{"compound": "(102) intermetallic CdSnBi2 surface", "space_group": "I-42d", "method": "r²SCAN+rVV10", "γ_surf [J/m²]": 0.46}
{"compound": "magnesium rhodium platinum germanide (Mg4Rh4Pt3Ge6)", "space_group": "Pm-3n", "method": "r2SCAN", "net magnetization [μB per atom]": 0.00}
{"compound": "barium indium phosphide (Ba3In2P4)", "space_group": "C2/c", "method": "HSEsol", "average volume per atom [Å³/atom]": 29.3}
{"compound": "(105) intermetallic TaW2Mo2 surface", "space_group": "I4/mmm", "method": "r2SCAN", "E_vac − EF [eV]": 4.65}
{"compound": "MnNiSi", "space_group": "Pnma", "system": "double counting: fixed, kelvin: 600", "method": "r²SCAN+DMFT at 600 K with a fixed double counting", "magnetic-ion character at the poorer band edge in DMFT, set to 0 if gapless or if a wide band determines the gap [%]": 0.00}
{"compound": "LiSn4Se8", "space_group": "R3m", "method": "r2SCAN", "crystallographic density Dx [g/cc]": 5.41, "energy relative to competing phases [meV atom⁻¹]": 19, "cohesive energy Ec [eV per atom]": 3.21, "density of states at the Fermi level [per eV per atom]": 0.14}
{"compound": "Ga3AlO6", "space_group": "Cm", "system": "interstitial H", "method": "the study of a defect (r²SCAN, against HSE06's band edges)", "formation energy of the defect with the Fermi level at mid-gap, under growth conditions that favour it [eV]": 0.28}
{"compound": "Pt11Ge6", "space_group": "C222", "system": "(101) surface", "method": "r2SCAN", "γ_surf [J/m²]": 1.13}
{"compound": "zinc molybdenum oxide (ZnMo2O4)", "space_group": "C2/c", "method": "r²SCAN+U", "energy relative to competing phases [meV atom⁻¹]": 89}
{"compound": "Ti2Bi2TlNaO8", "space_group": "P2_1", "method": "r²SCAN+rVV10", "net magnetization [μB per atom]": 0.00}
{"compound": "lutetium pyrosilicate", "space_group": "P2_1/c", "method": "HSE06", "calculated direct band gap [eV]": 6.71, "calculated band gap including spin-orbit coupling [eV]": 6.69, "observed": "Lu2Si2O7 (C2/m): optical gap = 7.15 eV (10 K, exciton peak in synchrotron VUV luminescence excitation)"}
{"compound": "calcium magnesium fluoride (Ca3Mg5F16)", "space_group": "P2/c", "method": "r²SCAN+rVV10", "net magnetization [μB per atom]": 0.00}
{"compound": "TiMn2Sr6Ge3O18", "space_group": "P4mm", "method": "r2SCAN", "average volume per atom [Å³/atom]": 11.1}
{"compound": "magnesium titanium oxide (Mg2Ti3O8)", "space_group": "P6_3mc", "method": "r2SCAN", "bulk modulus B [GPa]": 153}
{"compound": "Hf23PaScSi7O64", "space_group": "P1", "method": "r2SCAN", "crystallographic density Dx [g/cc]": 9.05, "energy relative to competing phases [meV atom⁻¹]": 75, "cohesive energy Ec [eV per atom]": 7.47}
{"compound": "MgLiNaSiTe4", "space_group": "P2_1/m", "method": "HSE06", "calculated direct band gap [eV]": 1.35, "calculated band gap including spin-orbit coupling [eV]": 1.25, "crystallographic density Dx [g/cc]": 3.69, "energy relative to competing phases [meV atom⁻¹]": 134}